Simulation summary

We ran r2SCAN on monoclinic Cu2GaAlO4 (copper gallium aluminum oxide) (space group Pc) (remark: doubtful) and found that its direction-averaged hole mass mh (harmonic mean) is 6.362 m_e.
We ran PBEsol on hexagonal Sc2GaAlO6 (scandium gallium aluminum oxide) (space group P-6m2) (ε_[0001] = -0.8%, uniaxial) and found that its direction-averaged hole mass mh (harmonic mean) is 1.095 m_e, its energy relative to the unstrained structure is 0.511 meV atom⁻¹ and its uniaxial stress (tension positive) is -1.661 GPa.
When MnFe4Pt2Ni3 (space group Pm) is calculated with MACE-MPA-0 (machine-learned potential), the ΔEf is -0.12 eV atom⁻¹.
We ran vdW-DF2 on a sheet of Mo3S5Te (+2% biaxial strain in its plane) (remark: doubtful) and found that its EA is 4.59 eV.
We ran PBEsol on tetragonal CrNbN2 (chromium niobium nitride) (space group P4/mmm) (ε_[001] = +1.6%, uniaxial) and found that its mean ε_trans is -0.226 %.
When cubic Cs2AgAlH6 (cesium silver aluminum hydride) (space group Fm-3m) is calculated with revPBE, the cell volume per atom is 16.1 Å3/atom.
We ran LDA on cubic intermetallic Co4HfAl3 (space group Im-3m) (remark: doubtful) and found that its cell volume per atom is 11.9 Å3/atom.
We ran PBE on monoclinic NaLaAl2As2 (sodium lanthanum aluminum arsenide) (space group Pm) and found that its ΔEf is -0.48 eV atom⁻¹.
When CoNiAl2 (space group Pmm2) (+1% uniaxial strain along [001]) is calculated with AM05, the electronic DOS in a window of about ±0.2 eV centered on the Fermi energy is 0.654 states/eV per atom and the ⟨vF⟩ is 2.960 10⁵ m/s.
We ran LDA on hexagonal WMo3S8 (tungsten molybdenum sulfide) (space group P-6m2) and found that its electron effective mass is 0.60 m_e.
When rhombohedral CdSnSb2 (cadmium tin antimonide) (space group R3m) is calculated with SevenNet-l3i5 (machine-learned potential), the modulus of rigidity (Hill average) is 5.95 GPa, the Hill-averaged Young's modulus is 16.88 GPa, the elastic tensor component C11 is 43.73 GPa, the elastic tensor component C12 is 31.88 GPa, the elastic tensor component C13 is 28.89 GPa and the elastic tensor component C33 is 49.07 GPa.
When trigonal calcium phosphide (Ca3P2) (space group P-3m1) is calculated with AM05, the direction-averaged hole mass mh (harmonic mean) is 0.429 m_e.
We ran PET-MAD-S 1.6 (machine-learned potential) on orthorhombic TiNb2TaSi4 (titanium niobium tantalum silicide) (space group Pmm2) (remark: without LO-TO splitting) and found that its highest phonon wavenumber at q = 0 (without LO–TO splitting) is 419 1/cm.
We ran PBE+U on orthorhombic VPbOF4 (space group Fdd2) and found that its magnetic moment is 0.14 μ_B/atom.
When monoclinic In7P6As (space group Cm) is calculated with PBEsol, the computed band-gap energy is 0.40 eV.
When CdHgBe2S4 (space group P3m1) is calculated with PET-OMat-S (machine-learned potential), the bulk modulus B is 63 GPa.
When cubic lead titanate (space group Pm-3m) is calculated with PBEsol (remark: doubtful: it includes the strain energy of another functional's geometry), the ΔEf is -2.34 eV atom⁻¹. In the lab, PbTiO3 (distorted CaTiO3 type, P4mm) shows a formation enthalpy of -286.5 kcal/mol (298 K).
We ran r2SCAN on a 2D slab of platinum(II) sulfide (PtS) (remark: without LO-TO splitting) and found that its highest phonon wavenumber at q = 0 (without LO–TO splitting) is 325 1/cm.
We ran PET-OMat-S (machine-learned potential) on normal spinel magnesium aluminate (biaxially strained by -1% in the (001) plane) and found that its energy relative to the unstrained structure is 1.636 meV atom⁻¹ and its average in-plane stress (tensile positive) is -2.668 GPa.
We ran PBE on wurtzite indium arsenide (space group P63mc) (biaxially strained by -3% in the (0001) plane) (remark: without LO-TO splitting) and found that its highest phonon wavenumber at q = 0 (without LO–TO splitting) is 216 1/cm. Experiment gives InAs (P63mc) a highest zone-centre phonon of 217.2 cm⁻¹ (nanostructure, 78 K, Raman scattering).
We ran SCAN on monoclinic HfTi2MoSi8 (hafnium titanium molybdenum silicide) (space group Pm) and found that its electronic DOS in a window of about ±0.4 eV centered on the Fermi energy is 0.400 states/eV per atom.
When trigonal intermetallic AuCu5Sn6 (space group P-3m1) is calculated with r2SCAN, the cell volume per atom is 19.3 Å3/atom.
When AgInCuSn (space group Pm) (at 0.5 GPa) is calculated with PBE, the electronic DOS in a window of about ±0.2 eV centered on the Fermi energy is 0.362 states/eV per atom.
We ran RPBE on CdZn3S4 (space group P3m1) (+2.4% uniaxial strain along [0001]) and found that its computed min. direct gap is 1.524 eV. Experiment gives Cd0.25Zn0.75S (alloy, P63mc) a band gap of 3.2 eV (film, optical absorption).